First-principles data

crystal; space group; case; functional; remark; result; observed
Hf2CrN3; Immm, orthorhombic; (001) facet, 18.4-Å-thick slab; hybrid DFT (HSE06); -; vacuum work function 3.77 eV; -
In6P2As3Sb; P1, triclinic; neutral vacancy on the In sublattice (site 3 of 6), 24-atom cell, chemical potentials of the pure elements; DFT (r2SCAN); -; E_f 2.64 eV; -
Zr3AuC; Cmcm, orthorhombic; (110) facet, 12.9-Å-thick slab; vdW-DF3-opt2; doubtful: it includes the strain energy of another functional's geometry; surface energy per unit area 2.21 J/m2; -
Co2NiCuAl4; Amm2, orthorhombic; neutral vacancy on the Al sublattice (site 1 of 2), 32-site supercell; hybrid DFT (HSE06); -; density of states within about 0.4 eV of the Fermi energy 0.315 states/eV per atom; -
CsAuSe2S; C2/c; (001) surface, 3.5 Å film; optB88-vdW; doubtful: it includes the strain energy of another functional's geometry; surface energy per unit area 0.21 J/m2; -
Ga2Te5; I4/m, tetragonal; -; mBJ; -; "calculated largest spacing between adjacent energy levels near the Fermi level 1.476 eV; calculated ε(lowest unoccupied) − ε(highest occupied) 1.476 eV"; Ga2Te5 (I4/m): smallest direct gap = 1.36 eV (film, optical absorption corrected for scattering)
ZrTi2TaN; P4/mmm, tetragonal; -; DFT (r2SCAN); -; atomic volume 15.6 Å3/atom; -
Ti5Rh; P4/mmm, tetragonal; Mn dopant on a Ti site (next to 1 Rh and 12 Ti), substituted fraction x = 1/20; DFT (r2SCAN); -; density of states within about 0.4 eV of the Fermi energy 1.133 states/eV per atom; -
Ca2NbPt3Ge4; C222, orthorhombic; Si dopant on a Ge site (site 3 of 3), substituted fraction x = 1/12; DFT (r2SCAN); -; density of states within about 0.4 eV of the Fermi energy 0.421 states/eV per atom; -
Ta8Cr; I4/mmm, tetragonal; (110) facet, 20.6-Å-thick slab; r2SCAN+rVV10; -; surface energy per unit area 2.84 J/m2; -
La2Cu3Ga4Al; P-4m2, tetragonal; neutral La-on-Ga antisite defect (site 1 of 3), 30-atom cell, chemical potentials of the pure elements; hybrid DFT (HSE06); doubtful: it includes the strain energy of another functional's geometry; E_f 2.05 eV; -
Gd2S3-type Sc2O3; -; (100) facet, 11.2-Å-thick slab; HISS; doubtful: it includes the strain energy of another functional's geometry; surface energy per unit area 0.76 J/m2; -